1. ordered Hf0.25Zr0.75Se2 in C222, No. 21: MACE-MPA-0 (machine-learned potential) E_form -1.18 eV per atom
2. YTaO4 in Cmmm: SCAN (remark: doubtful) conduction-band effective mass 0.87 m₀
3. silicon-III: DFT-PBE (remark: without LO-TO splitting) highest-frequency Γ mode without LO–TO splitting 438 cm⁻¹ [lab value: Si (Fd-3m): highest zone-centre phonon 523 cm⁻¹ (298 K, Raman scattering)]
4. ordered Ga0.8Al0.2As0.2P0.2Sb0.6 in P1, No. 1, P1 order with 80% unlike pairs: DFT-PBE E_form -0.23 eV per atom
5. TiTaWMo in Cmm2, No. 35, +0.8% biaxial strain in the (010) plane: DFT (LDA) V/N 15.8 Å³/atom
6. Mn6SnGeC2 in P4/mmm: DFT-PBEsol magnetic moment per atom 0.59 Bohr magnetons per atom [lab value: MnSn0.166667Ge0.166667C0.333333 (alloy, Pm-3m): saturation moment per atom 0.144 μB (1.8 K, isothermal magnetization M(H))]
7. Ca2SrTi3O9 in Amm2, No. 38: DFT-PBE (remark: doubtful: it includes the strain energy of another functional's geometry) E_form -3.08 eV per atom
8. InBN2 in P-4m2, No. 115: PET-OMAD-S (machine-learned potential) K_0 213 GPa
9. K2Sn2Se5 in C2/c, No. 15, at 4.5 GPa: DFT-PBEsol (remark: doubtful: the k-points may have missed a band edge, or a crossing of bands) hole eff. mass (directional harmonic avg.) 0.815 m₀
10. ordered Mg0.75Hg0.25S0.5Se0.5 in Cm, No. 8, on the lattice of Cd3HgS2Se2: DFT-PBE conduction-band effective mass 0.15 m₀
11. ordered Zr0.25Hf0.25Ti0.5O2 in P-1, No. 2, +1% biaxial strain in the (001) plane: DFT-PBE hole eff. mass (directional harmonic avg.) 3.394 m₀, energy difference ΔE with respect to the unstrained lattice 2.154 meV/atom, avg. in-plane stress (+ = tension) 3.180 GPa
12. SrPbTi2O6 in P4/mmm, No. 123: DFT-PBE (remark: doubtful) conduction-band effective mass 0.65 m₀